Experiment gives LaTl (Pm-3m) a volume of 30.49 Å³/atom (diffraction). CsCl-type LaTl (Pm-3m) was studied in r2SCAN, where its atomic volume equals 31.5 Å³ per atom.
Li2CeN2 (P-3m1) was studied in r2SCAN, where its G-modulus equals 68 GPa.